Computed values

Cs2Ag2SeTe (space group P-6m2), on the lattice of Rb2Ag2SeTe by PBEsol (remark: without LO-TO splitting) -> highest phonon wavenumber at q = 0 (without LO–TO splitting) 172 1/cm
platinum dioxide (space group P63mc, hexagonal), -1% (0001) biaxial strain by r2SCAN+D3(BJ) (remark: without LO-TO splitting) -> highest phonon wavenumber at q = 0 (without LO–TO splitting) 611 1/cm; vs observed: unstrained PtO2 (α, P-3m1): highest zone-centre phonon = 560 cm⁻¹ (Eg, highest of Raman-active modes only, Raman scattering)
HfZrCB (space group P4/mmm, tetragonal) by LDA (remark: without LO-TO splitting) -> highest phonon wavenumber at q = 0 (without LO–TO splitting) 598 1/cm
intermetallic NbW (space group Fd-3m, cubic) by PET-OMAD-S (machine-learned potential) (remark: without LO-TO splitting) -> highest phonon wavenumber at q = 0 (without LO–TO splitting) 241 1/cm
manganese(III) fluoride (space group Pm-3m, cubic) by r²SCAN (remark: without LO-TO splitting) -> highest phonon wavenumber at q = 0 (without LO–TO splitting) 540 1/cm
intermetallic Ag4IrCu (space group I422, tetragonal) by PET-OMat-S (machine-learned potential) (remark: without LO-TO splitting) -> highest phonon wavenumber at q = 0 (without LO–TO splitting) 268 1/cm
Y2Ge2O7 (space group C2/m), -1% biaxial strain in the (001) plane by r²SCAN (remark: without LO-TO splitting) -> highest phonon wavenumber at q = 0 (without LO–TO splitting) 976 1/cm
zinc aluminate spinel, under uniaxial strain of -2.25% in the [111] direction, other dimensions fixed by r2SCAN+D3(BJ) (remark: without LO-TO splitting) -> highest phonon wavenumber at q = 0 (without LO–TO splitting) 812 1/cm; vs observed: unstrained ZnAl2O4 (Fd-3m): highest zone-centre phonon = 758 cm⁻¹ (single crystal, Raman)
intermetallic ZrIrZnIn (space group F-43m, cubic), uniaxially strained by -1% along [110] by PBEsol (remark: without LO-TO splitting) -> highest phonon wavenumber at q = 0 (without LO–TO splitting) 195 1/cm
stibnite antimony trisulfide by r2SCAN+D3(BJ) (remark: without LO-TO splitting) -> highest phonon wavenumber at q = 0 (without LO–TO splitting) 345 1/cm
lutetium aluminum silicide (Lu2AlSi2) (space group Immm, orthorhombic) by PBEsol (remark: without LO-TO splitting) -> highest phonon wavenumber at q = 0 (without LO–TO splitting) 402 1/cm
InAl2AsSb2 (space group P3m1, trigonal), in the InGa2AsSb2 lattice by HSE06 (remark: without LO-TO splitting) -> highest phonon wavenumber at q = 0 (without LO–TO splitting) 335 1/cm
CaPdSiN (space group P4/nmm, tetragonal) by PET-OMAD-S (machine-learned potential) (remark: without LO-TO splitting) -> highest phonon wavenumber at q = 0 (without LO–TO splitting) 990 1/cm
Cs2CaCd2S4 (space group C2/m), -2.4% uniaxial strain along [100] by r²SCAN (remark: without LO-TO splitting) -> highest phonon wavenumber at q = 0 (without LO–TO splitting) 300 1/cm
GaAl3As2Bi2 (space group P3m1, trigonal) by LDA (remark: without LO-TO splitting) -> highest phonon wavenumber at q = 0 (without LO–TO splitting) 352 1/cm
Ni2AgZn (space group P4/mmm) by PBEsol (remark: without LO-TO splitting) -> highest phonon wavenumber at q = 0 (without LO–TO splitting) 256 1/cm
Hf2TiS5Se (space group Cm) by HSE06+D3(BJ) (remark: without LO-TO splitting) -> highest phonon wavenumber at q = 0 (without LO–TO splitting) 357 1/cm
Tl4AsBi3 (space group P-43m, cubic) by PBEsol (remark: without LO-TO splitting) -> highest phonon wavenumber at q = 0 (without LO–TO splitting) 157 1/cm
potassium lithium iridium chloride (K2LiIrCl6) (space group I4/m, tetragonal), in the Rb2LiIrCl6 lattice by HSE12s (remark: without LO-TO splitting) -> highest phonon wavenumber at q = 0 (without LO–TO splitting) 332 1/cm
RbKP2F8 (space group C2, monoclinic), in the RbKAs2F8 lattice by r²SCAN (remark: without LO-TO splitting) -> highest phonon wavenumber at q = 0 (without LO–TO splitting) 801 1/cm
platinum digermanide (space group Fm-3m, cubic), in the PtSn2 lattice by optB86b-vdW (remark: without LO-TO splitting) -> highest phonon wavenumber at q = 0 (without LO–TO splitting) 77 1/cm
2H delafossite silver aluminate, +0.75% (11-20) biaxial strain by GAM (remark: without LO-TO splitting) -> highest phonon wavenumber at q = 0 (without LO–TO splitting) 723 1/cm; vs observed: unstrained AgAlO2 (3-layer polytype, R-3m): highest zone-centre phonon = 711 cm⁻¹ (powder, Raman)
BaSbH (space group R3m) by PBEsol (remark: without LO-TO splitting) -> highest phonon wavenumber at q = 0 (without LO–TO splitting) 1627 1/cm
dolomite-type BaB2SnO6 by r²SCAN (remark: without LO-TO splitting) -> highest phonon wavenumber at q = 0 (without LO–TO splitting) 1241 1/cm